| compound | symmetry | theory | result | measured |
|---|---|---|---|---|
| K2BaHgSb2 | Pmc21 | HSE06 | calculated smallest valence-to-conduction band separation at the same k-point 0.35 eV | - |
| Cs3LiSi4As4Te4 | R3m | HSE06 | calculated smallest valence-to-conduction band separation at the same k-point 2.31 eV; calculated E$_{gap}$ with SO coupling 2.06 eV | - |
| Cs$_4$B$_6$Sb$_{11}$ | R3, no. 146 | HSE06 | calculated smallest valence-to-conduction band separation at the same k-point 1.10 eV; density 4.23 g/cm3; energy above the lowest-energy combination of other phases 46 meV/atom | - |
| LiTaW$_2$ON$_4$ | P$\bar{6}$c2, no. 188 | HSE06 | calculated smallest valence-to-conduction band separation at the same k-point 1.13 eV | - |
| Ag$_2$CuAsS$_4$ | I$\bar{4}$2m, no. 121 | HSE06 | calculated smallest valence-to-conduction band separation at the same k-point 1.29 eV; calculated E$_{gap}$ with SO coupling 1.27 eV; density 4.68 g/cm3; energy above the lowest-energy combination of other phases 39 meV/atom | - |
| PdPtP4 | P21/c | r2SCAN | calculated smallest valence-to-conduction band separation at the same k-point 1.01 eV | - |
| BaZrSb$_2$O$_6$ | P$\bar{3}$m1, no. 164 | r2SCANh | calculated smallest valence-to-conduction band separation at the same k-point 3.55 eV; calculated E$_{gap}$ with SO coupling 3.50 eV; density 4.52 g/cm3; energy above the lowest-energy combination of other phases 191 meV/atom | - |
| ordered Sn$_{0.25}$Ge$_{0.75}$S | R3, no. 146 | HSEsol | calculated smallest valence-to-conduction band separation at the same k-point 1.99 eV; calculated E$_{gap}$ with SO coupling 1.81 eV; density 4.21 g/cm3; energy above the lowest-energy combination of other phases 81 meV/atom | Sn0.25Ge0.75S (Pnma): smallest direct gap = 1.43 eV (nanostructure, diffuse reflectance), band gap = 1.4 eV (nanostructure, diffuse reflectance) |
| BeS$_3$ (beryllium sulfide) | I$\bar{4}$3m, no. 217 | HSE06 | calculated smallest valence-to-conduction band separation at the same k-point 2.54 eV; density 2.13 g/cm3; energy above the lowest-energy combination of other phases 149 meV/atom | - |
| ordered Mg$_{0.5}$Zn$_{0.5}$O | P$\bar{6}$m2, no. 187 | HSE06 | calculated smallest valence-to-conduction band separation at the same k-point 3.82 eV | Mg0.5Zn0.5O (alloy, P63mc): band gap = 4.5 eV (film) |
| schafarzikite-type zinc antimonite | - | HSE06 | calculated smallest valence-to-conduction band separation at the same k-point 3.66 eV | - |
| Cs2ZnGeTe4 | C2/c | HSE06 | calculated smallest valence-to-conduction band separation at the same k-point 1.20 eV; calculated E$_{gap}$ with SO coupling 1.06 eV | - |